First-principles data

[r²SCAN] Mo3Fe8Ir [P3m1]: Ir local moment = 0.39 μB
[r2SCAN+rVV10] FrNa4I5 [C2/m]: distance to the convex hull = 52 meV/atom, ρ = 4.11 g/cm³, formation enthalpy with spin-orbit coupling = -1.461 eV per atom
[r²SCAN] Y2PtGeSi [C2/m]: Ge 4p orbital occupancy per atom = 3.1, Ge 4p-band center vs. E_F (occupied states) = -2.83 eV, Si 3p orbital occupancy per atom = 3.0, Si 3p-band center vs. E_F (occupied states) = -3.54 eV
[r2SCAN+rVV10] Rb3PaU3S8 [R-3m]: V/N = 30 Å³ per atom
[r²SCAN] Pt2Ga5 [C2/c]: ΔH_f = -0.5 eV per atom
[r²SCAN] CsZrBS4 [P21/m]: effective mass of holes in the b direction = 0.37 m₀, hole effective mass along the a axis = 2.9 m₀
[r²SCAN] LaY3Co [Pm-3m]: volume-specific absorption cross-section σ_abs/V of a small sphere in H₂O (400–700 nm) = 16 μm²/μm³, volume-specific absorption cross-section σ_abs/V of a small sphere in H₂O (700–1350 nm) = 6.9 μm²/μm³
[r2SCAN+rVV10] RbHC4O4Cl6 [C2/c]: Pugh's ductility index (B/G) = 2.15, longitudinal wave speed c_L = 3.13 km/s, shear wave velocity = 1.68 km/s, v_m = 1.88 km/s, Debye temp. = 213 K, minimum phonon thermal conductivity = 0.53 W m-1 K-1
[r2SCAN+rVV10] Cs2RbKI4 [P2/m]: effective mass of holes in the b direction = 2.5 m₀, valence-band hole effective mass at an angle of 6° to the reciprocal axis a* = 2.5 m₀, hole effective mass at 6° from the c axis = 2.6 m₀
[r²SCAN] Zr2NbCu [P4/mmm] (remark: metallic, and in good metals electrons carry most of the heat): Pugh's ductility index (B/G) = 5.02, longitudinal wave speed c_L = 4.46 km/s, shear wave velocity = 1.77 km/s, v_m = 2.01 km/s, Debye temp. = 225 K, minimum phonon thermal conductivity = 0.63 W m-1 K-1
[r²SCAN] barite-type KClO4: V/N = 15 Å³ per atom; vs measured: volume = 14.80 Å³/atom (120 K, diffraction)
[r2SCAN+rVV10] C11H13Br2N3Ni [P-1]: avg. Bader charge (N) = -1.01 e, avg. Bader charge (H) = 0.07 e, avg. Bader charge (Ni) = 1.06 e, avg. Bader charge (C) = 0.20 e, avg. Bader charge (Br) = -0.61 e
[r2SCAN+rVV10] K2TlAs [P21/m]: hole eff. mass (17° from a) = 0.43 m₀, effective mass of holes in the b direction = 1.5 m₀, effective hole mass along a direction tilted 17° from the normal to the a–b plane = 6.2 m₀
[r²SCAN] HfNbSi [P4/nmm]: shear modulus of elasticity = 52.1 GPa, Young's modulus = 141 GPa, Poisson's ratio (μ) = 0.36, ρ = 9.35 g/cm³, hydrostatic bulk modulus = 166 GPa, universal elastic anisotropy (A_U) = 62
[r²SCAN] La2Ir2AsPO2 [P4mm]: As 4s orbital occupancy per atom = 1.6, As 4s-band center vs. E_F (occupied states) = -12.53 eV, As 4p orbital occupancy per atom = 3.5, As 4p-band center vs. E_F (occupied states) = -4.91 eV, P 3p orbital occupancy per atom = 3.4, P 3p-band center vs. E_F (occupied states) = -5.30 eV
[r²SCAN] Mo2CoPt [Pmmm]: ΔH_f = -0.1 eV per atom
[r²SCAN] VFe5Al2 [I4/mmm]: V 3d partial density of states at the Fermi level per eV per V atom = 0.84, Fe 3d partial density of states at the Fermi level per eV per Fe atom = 0.60, Al 3p partial density of states at the Fermi level per eV per Al atom = 0.20
[r²SCAN] PdSnAs [F-43m]: DOS(E_F) (with SOC) = 0.59 per eV per atom
[r²SCAN] Y2Pt4InSi3 [P-4m2]: In 5p orbital occupancy per atom = 2.2, In 5p-band center vs. E_F (occupied states) = -4.11 eV, Si 3p orbital occupancy per atom = 2.9, Si 3p-band center vs. E_F (occupied states) = -4.22 eV
[r²SCAN] YCo2Al2 [I4/mmm]: V/N = 16 Å³ per atom
[r²SCAN] Mg3Ga4Al7 [C2/m]: ρλ along the worst axis = 23.6 ×10⁻¹⁶ Ω m²
[r²SCAN] MgHfRhPd [F-43m]: real part ε_1 of the complex permittivity for 633 nm light = -2.8, imaginary part of the dielectric function at 633 nm = 6.9
[r²SCAN] LiTbS2 [R-3m] (remark: 4f levels left out): distance to the convex hull = 0.0 meV/atom, ρ = 4.63 g/cm³
[r2SCAN+rVV10] K6CoSe4 [P63mc]: shear modulus of elasticity = 11.3 GPa, Young's modulus = 29.2 GPa, Poisson's ratio (μ) = 0.29, ρ = 2.93 g/cm³, hydrostatic bulk modulus = 22.7 GPa, universal elastic anisotropy (A_U) = 0.24